DFT results

When InN (F-43m) is measured, the highest zone-centre phonon is 457 cm⁻¹ (film, Raman scattering). We ran SevenNet-0 (machine-learned potential) on rock-salt InN in Fm-3m (remark: without LO-TO splitting) and found that its top optical phonon is 267 cm-1.
As measured, C4H8Cl2N8Zn (P21/c) has a volume of 12.12 Å³/atom (293 K, diffraction). When C4H8Cl2N8Zn in P21/c is calculated with r2SCAN+D3(BJ), the volume is 11 Å³/atom.
When tetragonal CO2 in P42/mnm is calculated with DD-r2SCANH, the calculated band gap is 11.9 eV.
When unstrained SnNb3 (Pm-3n) is measured, the volume is 18.33 Å³/atom (diffraction). We ran DFT (PBEsol) on A15 SnNb3 (+1.6% uniaxial deformation along [001]) and found that its volume is 18 Å³/atom.
We ran PET-OMat-S (machine-learned potential) on orthorhombic Ni4PdPt3 in Pmm2 and found that its bulk modulus is 206 GPa.
When brannerite-type V2ZnO6 is calculated with DFT (PBEsol), the hole mass (harmonic mean over directions) is 1.208 m_e.
When Al2B3N3As2 in R3m is calculated with vdW-DF2, the density of states within about 0.2 eV of the Fermi level is 0.120 states/eV per atom.
We ran hybrid DFT (HSE06) on trigonal BaGe2Te3 in P-3m1 and found that its energy of formation is -0.6 eV/atom.